{"formula": "Mn₂GeCl₆", "sg": "C2/m, #12", "case": "90° spiral spin structure", "xc": "optB86b-vdW+U", "net moment [μB per atom]": 0.00}
{"formula": "Mg2Hg2ZnTe5", "sg": "R3m", "xc": "PET-MAD-S 1.6 (machine-learned potential)", "lowest optical phonon at the zone centre (negative if imaginary) [cm⁻¹]": -31.06}
{"formula": "CoPd5", "sg": "R32", "case": "-3% biaxial strain in the (0001) plane", "xc": "DFT (LDA)", "net moment [μB per atom]": 0.60}
{"formula": "GaInRb₂As₂O", "sg": "Cm, #8", "case": "at 2 gigapascals", "xc": "WC", "theoretical smallest direct gap [eV]": 1.026}
{"formula": "SnGa4S7", "sg": "Pc", "case": "+2% biaxial strain in the (001) plane, other dimensions held", "xc": "DFT-HSE06", "theoretical smallest direct gap [eV]": 3.205, "experimental value": "unstrained SnGa4S7 (Pc): band gap = 3.1 eV"}
{"formula": "ZrAg₄Te₄", "sg": "I4̄2m, #121", "xc": "DFT-PBEsol", "energy of formation [eV per atom]": -0.30}
{"formula": "AlTiO₃", "sg": "Pnma, #62", "case": "+3% [010] uniaxial strain", "xc": "SevenNet-0 (machine-learned potential)", "volume [Å³ per atom]": 9.4}
{"formula": "Bi₂GdO₄Cl", "sg": "P4/mmm, #123", "case": "-1% (001) biaxial strain", "xc": "MACE-MPA-0 (machine-learned potential)", "remark": "without LO-TO splitting", "top optical phonon [cm⁻¹]": 521}